First-principles data

B5N2P2As (I-4m2), at 5 GPa | B3PW91 | calculated E_gap: 1.54 eV
Heusler MnCo2Si (Fm-3m), +4.5% biaxial strain in the (110) plane, other dimensions held | WC | calculated E_gap: 0.00 eV; vs experiment: unstrained MnCo2Si (full-Heusler, Fm-3m): band gap = 0 eV (metallic, no gap)
Y2Au2Te (Amm2) | HSE | calculated E_gap: 0.00 eV
ZrTaSi (P-62m) | HSE | calculated E_gap: 0.00 eV
Y6CrIn2N3 (C2/m) | HSE | calculated E_gap: 0.00 eV
Ba2AuBi (Fm-3m) | HSE | calculated E_gap: 0.77 eV
YAgOSe (R-3m) | GW (G0W0@HSE06) | calculated E_gap: 1.90 eV
Ca3La2 (R-3m), at 6 GPa | HSE | calculated E_gap: 0.00 eV
Ga2Si2O7 (C2/m), on the lattice of In2Si2O7 | DD-r²SCANH | calculated E_gap: 5.17 eV
sodium lutetium sulfide (NaLuS2) (R-3m) | rev-vdW-DF2 | calculated E_gap: 2.26 eV
In7P3As3Sb (R3m) | LDA | calculated E_gap: 0.00 eV
ReGa (P213) | HSE | calculated E_gap: 0.00 eV
Cs2K2TiTe4 (C222) | DD-RSH-CAM | calculated E_gap: 3.75 eV
SrGe2 (I41/amd) | HSE | calculated E_gap: 0.00 eV
MgV2S6 (C2/m) | B1WC | calculated E_gap: 1.56 eV
Sn3S4Se2 (C2/m), -3% uniaxial strain along [010] | r²SCAN+rVV10 | calculated E_gap: 0.87 eV
ReMoB2 (Amm2), on the lattice of ReCrB2 | HSE | calculated E_gap: 0.00 eV
In2PbBr2I2 (C2/m), +0.8% biaxial strain in the (100) plane | HSE | calculated E_gap: 2.08 eV
WMoO6 (R3m) | HSE | calculated E_gap: 3.45 eV
magnesium tin nitride (MgSnN2) (I-42d), +1% uniaxial strain along [100] | LDA | calculated E_gap: 1.04 eV; vs experiment: unstrained MgSnN2 (alloy, Fm-3m): band gap = 2.3 eV
barium bismuth oxide (BaBiO3) (P-1) | HSE | calculated E_gap: 0.92 eV
KBa2AsO5 (Immm) | r²SCAN+rVV10 | calculated E_gap: 2.78 eV
Zn2GeTe4 (I-4) | HSE | calculated E_gap: 1.14 eV
Cd5MgS5Se (P3m1) | HSE | calculated E_gap: 2.35 eV